Calculated properties

Task: estimate the DFT (r2SCAN) result for wolframite nickel tungstate ((001)-layered antiferromagnetic order).
Answer: V/N 10.6 A^3/atom
Experiment gives NiWO4 (P2/c) a volume of 10.65 Å³/atom (diffraction).

Q: What does MACE-MPA-0 (machine-learned potential) give for orthorhombic Ni3Ag3Sn2 (Amm2)?
A: The compression modulus is 99 GPa.